Computed values

DFT-LDA predicts that a neutral molybdenum vacancy (V_Mo) (site 2 of 2) in hexagonal MoAs in #194 (32-atom host supercell, Mo-rich regime) (remark: doubtful: it includes the strain energy of another functional's geometry) has a defect formation enthalpy ΔH_f of 0.6 eV.
HSE06 hybrid DFT gives Sb substituting for Se in wurtzite ZnSe in P63mc (under +2% of biaxial strain in the (0001) plane, 1 in 18) a calculated largest energy gap near the Fermi level of 1.305 eV, a calculated gap between the highest occupied and lowest unoccupied levels of 0.330 eV and a largest atomic spin magnetic moment of 0.242 Bohr magnetons. When undoped ZnSe (wurtzite, P63mc) is measured, the band gap is 2.8 eV (300 K, direct).
DFT (PBEsol) predicts that a neutral oxygen vacancy (V_O) (next to 3 Mg and 3 Zn) in monoclinic ZnMg₂O₃ in #12 (in-plane biaxial strain of -1%, (112̄0) orientation (pseudocubic {110}), 24-atom simulation cell) has a calculated largest energy gap near the Fermi level of 1.976 eV and a calculated gap between the highest occupied and lowest unoccupied levels of 1.976 eV.
DFT (PBE) gives the tetragonal AlNiRuTi (110) surface in #99 (film thickness 4.3 Å) a DOS within ~0.2 eV of E_F of 0.741 states/eV per atom.
DFT (PBE) predicts that cubic Bi₃Ag₄Li₈Sb in #215 has a calculated VBM–CBM gap of 0.0 eV.
DFT-LDA gives a neutral hydrogen interstitial defect (Hᵢ) in monoclinic GeSi₃ in #11 (32-atom host supercell, Ge-rich regime) (remark: doubtful: it includes the strain energy of another functional's geometry) a defect formation enthalpy ΔH_f of 1.0 eV.
DFT-LDA gives L12 Au₃Pt (remark: doubtful: it includes the strain energy of another functional's geometry) a formation energy per atom of 0.0 eV atom⁻¹.
DFT (PBE) gives the monoclinic LuLaNa₂S₄ (010) surface in #12 (film thickness 6.1 Å) an ionization potential (IP) of 4.5 eV.
DFT (PBEsol) predicts that ZnInAlO4 in Imma has a formation energy per atom of -2.1 eV atom⁻¹.
r2SCAN meta-GGA gives the (101) surface of gamma-TiCu in P4/nmm (8.3 Å film) a WF of 4.4 eV.
rev-vdW-DF2 gives neutral tungsten on the sulfur site (W_S) (next to 3 Mo) in trigonal MoWS₂Te₂ in #156 (24-atom simulation cell) a mean radial displacement of the defect's first coordination shell (positive outward) of -0.126 Å and a largest host-atom relaxation distance of 0.143 Å.
AM05 predicts that the monoclinic AlGaIn₂N₄ (010) surface in #8 (film thickness 5.0 Å) (remark: doubtful: it includes the strain energy of another functional's geometry) has a surface energy of 1.6 J/m2.
r2SCAN+D3(BJ) gives a sheet of Hf3Se5S in P31m (1 layer) a formation energy per atom of -1.5 eV atom⁻¹.
DFT (PBE) predicts that a neutral manganese vacancy (V_Mn) in monoclinic MnBa₂O₃ in #15 (24-atom simulation cell) (remark: not the ground state) has a calculated largest energy gap near the Fermi level of 0.424 eV and a calculated gap between the highest occupied and lowest unoccupied levels of 0.424 eV.
r2SCAN meta-GGA gives WC-type TaC a cell volume per atom of 11 Å³ per atom. Measurements on TaC (Fm-3m) find a volume of 11.04 Å³/atom (diffraction).
DFT-LDA gives B substituting for C in beta-K2CO3 in C2/c (12.5% B) a M_tot per cell of 0.996 Bohr magnetons and a largest atomic spin magnetic moment of 0.335 Bohr magnetons.
DFT (PBE) predicts that the cubic PbGe (110) surface in #216 (film thickness 6.8 Å) has an average nearest-neighbor distance of 2.800 Å, a film thickness (nucleus to nucleus) of 5.305 Å and a minimum interatomic distance of 2.791 Å.
DFT (PBE) predicts that rhombohedral AlLaO₃ in #167 has a calculated VBM–CBM gap of 4.1 eV. When it is measured, the band gap is 5.6 eV (single crystal, optical measurement).
HSE06 hybrid DFT gives 3R-WS₂ a calculated VBM–CBM gap of 1.5 eV. Measurements on WS2 (R3m) find an optical gap of 2.07 eV (3R).
rev-vdW-DF2 predicts that SnGeSb4Te8 in P2/m has an average interlayer distance d of 13.77 Å.
WC predicts that triclinic Si₃GeN₄O₂ in #1 (remark: doubtful: it includes the strain energy of another functional's geometry) has a mixing energy relative to Ge₂N₂O and Si₂N₂O in the Cmc21 structure of 1.535 meV per atom.
DFT (PBEsol) predicts that monoclinic WP₂ has a DOS within ~0.2 eV of E_F of 0.273 states/eV per atom.
DFT (PBE) predicts that a neutral selenium vacancy (V_Se) (site 2 of 4) in a sheet of WNbTaSe₄S₂ (27-atom simulation cell) has a WF of 5.2 eV.
optB88-vdW gives a neutral calcium vacancy (V_Ca) in tetragonal CaNa₂OF₂ in #123 (pure-element reservoirs, 24-atom supercell) a defect formation enthalpy ΔH_f of 9.3 eV.